DFT results

Within LAK, WCuAl<sub>2</sub> in P4/mmm, No. 123 is found to have a density of states within about 0.2 eV of the Fermi level of 0.546 states/eV per atom and a mean Fermi velocity of 4.249 10⁵ m/s. TaCo<sub>2</sub>In in Fm-3m, No. 225 was studied in r2SCAN meta-GGA, where its density of states within about 0.2 eV of the Fermi level equals 0.211 states/eV per atom, its mean Fermi velocity equals 4.906 10⁵ m/s, its spin polarisation near the Fermi level equals 90.09 % and its largest spin moment on one atom equals 1.190 μB. Within r2SCAN+D3(BJ), BeZn<sub>3</sub>S<sub>4</sub> in P-43m, No. 215 (remark: without LO-TO splitting) is found to have a highest zone-center phonon of 504 cm-1. In<sub>2</sub>AlN<sub>3</sub> in P-3m1, No. 164 (under 6 GPa) was studied in DD-r2SCANH, where its calculated band gap equals 2.70 eV. Within DFT (PBEsol), Sr<sub>2</sub>CaPbTe<sub>4</sub> in P2/m, No. 10 (remark: doubtful) is found to have a hole mass (harmonic mean over directions) of 0.605 m_e. BeAg2SnS4 in I-42m was studied in TPSS, where its hole mass (harmonic mean over directions) equals 0.328 m_e. Sr4Ca2P3At3 in C2/m was studied in HSE06 hybrid DFT, where its calculated band gap equals 2.46 eV. Measurements on unstrained Co2C (Pnnm) find a volume of 9.38 Å³/atom (diffraction). Within DFT (PBEsol), Co<sub>2</sub>C in Pnnm, No. 58 ((001) biaxial strain, ε = -0.75%) is found to have a volume of 8.7 Å³/atom. Within r2SCAN meta-GGA, AlBAs<sub>2</sub> in P-4m2, No. 115 ((100) biaxial strain, ε = -2%) is found to have a volume of 17.5 Å³/atom. Ca<sub>2</sub>BiTaO<sub>6</sub> in R-3, No. 148 was studied in DFT (PBEsol), where its elastic constant C13 equals 79.88 GPa, its elastic constant C33 equals 181.5 GPa, its elastic constant C44 equals 62.04 GPa, its Poisson's ratio (Hill average) equals 0.297, its longitudinal speed of sound in a polycrystal equals 5.691 km/s and its transverse speed of sound in a polycrystal equals 3.061 km/s. Zr3NbCN3 in Amm2 was studied in r2SCAN+SOC, where its density of states within about 0.2 eV of the Fermi level equals 0.316 states/eV per atom. YMnNiGe<sub>2</sub> in F222, No. 22 was studied in BEEF-vdW, where its magnetic moment equals 0.71 μB/atom.